First-principles data

Q: What does the RPA on formation and cohesion (on r2SCAN's orbitals) give for ruthenarsenite (ruthenium arsenide) (remark: from grey As)?
A: The RPA energy of formation ΔEf is -0.31 eV atom⁻¹.

Task: estimate the the RPA on formation and cohesion (on r2SCAN's orbitals) result for Ca5O4(OH)2 [P-3m1, trigonal].
Answer: RPA energy of formation ΔEf -2.75 eV atom⁻¹ and atomisation energy per atom within the random phase approximation (RPA) 4.84 eV atom⁻¹

Task: estimate the the RPA on formation and cohesion (on r2SCAN's orbitals) result for ScTiO [P4/nmm, tetragonal] (remark: from hcp Ti).
Answer: RPA energy of formation ΔEf -2.04 eV atom⁻¹

Q: What does the RPA on formation and cohesion (on r2SCAN's orbitals) give for La3RuIn [Pm-3m, cubic] (remark: from fcc In)?
A: The RPA energy of formation ΔEf is -0.11 eV atom⁻¹.

Task: estimate the the RPA on formation and cohesion (on r2SCAN's orbitals) result for cubic Ca3AsN (remark: from grey As).
Answer: RPA energy of formation ΔEf -1.18 eV atom⁻¹

Q: What does the RPA on formation and cohesion (on r2SCAN's orbitals) give for ZrTi2O [Cmmm] (remark: from hcp Zr and hcp Ti)?
A: The RPA energy of formation ΔEf is -1.51 eV atom⁻¹.

Q: What does the RPA on formation and cohesion (on r2SCAN's orbitals) give for Ag2HgSiTe4 [I-4, tetragonal]?
A: The RPA energy of formation ΔEf is -0.12 eV atom⁻¹ and the atomisation energy per atom within the random phase approximation (RPA) is 2.53 eV atom⁻¹.

Task: estimate the the RPA on formation and cohesion (on r2SCAN's orbitals) result for Ti2TaSi2 [P4/mbm, tetragonal] (remark: from hcp Ti).
Answer: RPA energy of formation ΔEf -0.71 eV atom⁻¹

Task: estimate the the RPA on formation and cohesion (on r2SCAN's orbitals) result for Nowotny–Juza lithium zinc nitride.
Answer: RPA energy of formation ΔEf -0.39 eV atom⁻¹ and atomisation energy per atom within the random phase approximation (RPA) 2.83 eV atom⁻¹
Experimentally, it has a formation enthalpy of -137 kJ/mol (powder, high-temperature oxide melt drop solution calorimetry).

Q: What does the RPA on formation and cohesion (on r2SCAN's orbitals) give for Ti3SiN [Cmcm, orthorhombic] (remark: from hcp Ti)?
A: The RPA energy of formation ΔEf is -1.171 eV atom⁻¹.

Task: estimate the the RPA on formation and cohesion (on r2SCAN's orbitals) result for chalcopyrite AgGaS2 [I-42d].
Answer: RPA energy of formation ΔEf -0.64 eV atom⁻¹ and atomisation energy per atom within the random phase approximation (RPA) 3.38 eV atom⁻¹
As measured, AgGaS2 (I-42d) has a formation enthalpy of -0.7846 eV/atom (298 K, EMF).

Task: estimate the the RPA on formation and cohesion (on r2SCAN's orbitals) result for Ti3Mo3B4 [Amm2] (remark: from hcp Ti).
Answer: RPA energy of formation ΔEf -0.67 eV atom⁻¹

Q: What does the RPA on formation and cohesion (on r2SCAN's orbitals) give for TiNiAs [Pnma, orthorhombic] (remark: from hcp Ti)?
A: The RPA energy of formation ΔEf is -0.79 eV atom⁻¹.

Q: What does the RPA on formation and cohesion (on r2SCAN's orbitals) give for V2B [I4/mcm]?
A: The RPA energy of formation ΔEf is -0.57 eV atom⁻¹.

Q: What does the RPA on formation and cohesion (on r2SCAN's orbitals) give for Sc3Au5 [P4/mmm, tetragonal]?
A: The RPA energy of formation ΔEf is -0.81 eV atom⁻¹ and the atomisation energy per atom within the random phase approximation (RPA) is 4.34 eV atom⁻¹.

Q: What does the RPA on formation and cohesion (on r2SCAN's orbitals) give for ZrNb3In2C2 [P3m1, trigonal] (remark: from hcp Zr and fcc In)?
A: The RPA energy of formation ΔEf is -0.60 eV atom⁻¹.

Task: estimate the the RPA on formation and cohesion (on r2SCAN's orbitals) result for Ca3P4 [Fdd2, orthorhombic].
Answer: RPA energy of formation ΔEf -1.04 eV atom⁻¹ and atomisation energy per atom within the random phase approximation (RPA) 3.62 eV atom⁻¹

Task: estimate the the RPA on formation and cohesion (on r2SCAN's orbitals) result for TiVN [P4/nmm, tetragonal] (remark: from hcp Ti).
Answer: RPA energy of formation ΔEf -1.21 eV atom⁻¹

Q: What does the RPA on formation and cohesion (on r2SCAN's orbitals) give for Ti2NbC [C2/m, monoclinic] (remark: from hcp Ti)?
A: The RPA energy of formation ΔEf is -0.44 eV atom⁻¹.

Q: What does the RPA on formation and cohesion (on r2SCAN's orbitals) give for Rb2HfF6 [P-3m1]?
A: The RPA energy of formation ΔEf is -3.62 eV atom⁻¹.

Task: estimate the the RPA on formation and cohesion (on r2SCAN's orbitals) result for Ti2AlB6 [P6/mmm, hexagonal] (remark: from hcp Ti).
Answer: RPA energy of formation ΔEf -0.685 eV atom⁻¹

Task: estimate the the RPA on formation and cohesion (on r2SCAN's orbitals) result for RbBSe3 [P21/c, monoclinic].
Answer: RPA energy of formation ΔEf -0.70 eV atom⁻¹

Q: What does the RPA on formation and cohesion (on r2SCAN's orbitals) give for Mg2Pt3Sn2 [P-4m2, tetragonal] (remark: from white Sn)?
A: The RPA energy of formation ΔEf is -0.67 eV atom⁻¹.

Task: estimate the the RPA on formation and cohesion (on r2SCAN's orbitals) result for La3As2S [Immm, orthorhombic] (remark: from grey As).
Answer: RPA energy of formation ΔEf -1.91 eV atom⁻¹